DFT results

With PBEsol, we obtain for a (010) slab of MgOsO4 in Cmmm, No. 65 (film thickness 6.5 Å) an E_vac − E_F of 5.82 eV.
With BEEF-vdW, we obtain for a (110) slab of Ni4Zn (slab thickness ca. 12 Å, Miller indices {210} referred to the underlying cubic lattice) an E_vac − E_F of 4.70 eV.
With HSEsol, we obtain for a (110) slab of ordered LaAs0.5Sb0.5 (slab thickness ca. 9 Å, Miller indices {100} referred to the underlying cubic lattice) (remark: doubtful: this k-mesh is coarse for a metal) an E_vac − E_F of 3.91 eV.
With r2SCAN, we obtain for a (11-20) slab of Ru2Rh2Co3 in R3m, No. 160 (film thickness 5.2 Å) (remark: doubtful) an E_vac − E_F of 4.44 eV.
Calculations on a (0001) slab of Sr2PtSn6 in P-3m1, No. 164 (film thickness 6.0 Å) with PBEsol yield an E_vac − E_F of 3.62 eV.
With r²SCAN+SOC, we obtain for a (100) slab of SrScPt2Zn in I-4m2, No. 119 (film thickness 8.3 Å) an E_vac − E_F of 3.35 eV.
Calculations on a (100) slab of YRh2Ga2 (about 8 Å thick, orientation given in the ordered crystal's axes, with germanium in place of the outermost gallium) with HSE06 yield an E_vac − E_F of 4.11 eV.
With HSE06, we obtain for a (001) slab of Ag2Cu3Al (about 13 Å thick, orientation given in the ordered crystal's axes, with cobalt in place of the outermost silver) (remark: doubtful) an E_vac − E_F of 4.53 eV.
Calculations on a (101) slab of Fe2CoB2 in P4/mbm, No. 127 (film thickness 5.0 Å) with PBEsol yield an E_vac − E_F of 4.61 eV.
With HSE06, we obtain for a (110) slab of Ta4WRu (thickness t ≈ 9 Å) an E_vac − E_F of 4.72 eV.
Calculations on a (0001) slab of C40 TiSi2 (film thickness 8.7 Å) with r2SCAN yield an E_vac − E_F of 3.84 eV. Experimentally, TiSi2 (Fddd) has a work function of 4.53 eV (photoemission in ultrahigh vacuum).
Calculations on a (010) slab of Ti4TaRu in C2/m, No. 12 (film thickness 4.5 Å) with r²SCAN+D3(BJ)+SOC yield an E_vac − E_F of 4.27 eV.
With PBEsol, we obtain for the (11-20) surface of CaPtAs in P-6m2 (10.5 Å film) an E_vac − E_F of 4.08 eV.
With LDA, we obtain for a (110) slab of ordered MgIn0.75Ga0.25 in P4/mmm, No. 123 (film thickness 11.3 Å) an E_vac − E_F of 4.17 eV.
Calculations on a (001) slab of NaOsO3 in Pnma, No. 62 (film thickness 10.6 Å) with PBEsol yield an E_vac − E_F of 4.68 eV.
With PBEsol, we obtain for the (001) surface of NbV2Ga2 in C2/m (9.7 Å film) an E_vac − E_F of 3.62 eV.
With rev-vdW-DF2, we obtain for a freestanding sheet of 4Ha-TaSe2 (4 layers thick) (remark: doubtful: the cells may differ in a second way, such as a distortion that only some of them made, so their differences needn't come from the stated change) an E_vac − E_F of 5.67 eV. In the lab, TaSe2 (P63/mmc) shows a work function of 5.5 eV (film, 4 layers, in-situ ultraviolet photoemission).
With r2SCAN, we obtain for a (110) slab of orthorhombic WP (film thickness 5.6 Å) an E_vac − E_F of 4.63 eV.
Calculations on a (100) slab of phi-AgIn2 (film thickness 13.6 Å) with vdW-DF-cx yield an E_vac − E_F of 3.89 eV.
Calculations on a (110) slab of RhNiZn2 in Fm-3m, No. 225 (film thickness 4.1 Å) with vdW-DF3-opt2 yield an E_vac − E_F of 4.91 eV.
Calculations on a (110) slab of Sc5RhAu4 in P4/mmm, No. 123 (film thickness 4.7 Å) with HSE06 yield an E_vac − E_F of 3.69 eV.
Calculations on a (11-20) slab of LaNiCuGa in R3m, No. 160 (film thickness 4.2 Å) with HSE06 yield an E_vac − E_F of 3.65 eV.
With HSE06, we obtain for a (10-10) slab of IrCo4Pt in P-3m1, No. 164 (film thickness 9.0 Å) an E_vac − E_F of 4.59 eV.
Calculations on a (10-10) slab of beta-Po (film thickness 6.9 Å) with PBEsol yield an E_vac − E_F of 4.56 eV.